Calculated properties

hybrid DFT (HSE06) predicts that hexagonal InN (indium nitride) in #187 has a mean atomic volume of 12.9 A^3/atom. As measured, InN (P63mc) has a volume of 15.39 Å³/atom (diffraction).
DFT (r2SCAN) predicts that rhombohedral SrAu₂Zn in #166 has a mass density of 9.698 g/cm³, a nearest-neighbor distance averaged over all atoms of 2.826 Å, a unit cell dimension a of 4.526 Å and a mean distance d_avg of the 7 nearest atoms from the Au site of 2.852 Å.
PET-OMat-S (machine-learned potential) predicts that Cd4Zn4S7Se in P3m1 has a lowest zone-center optical phonon frequency (negative if imaginary) of 21.38 1/cm, an orientation-averaged phonon thermal conductivity at room temperature of 4.633 W m⁻¹ K⁻¹, a κL perpendicular to c at room temperature of 5.031 W m⁻¹ K⁻¹, a lattice thermal conductivity κL along c at room temperature of 3.836 W m⁻¹ K⁻¹ and a directionally averaged lattice thermal conductivity at room temperature without isotope scattering of 4.760 W m⁻¹ K⁻¹.
DFT (r2SCAN) gives cubic InNbO₄ (indium niobate) in #216 a ΔEf of -2.25 eV per atom.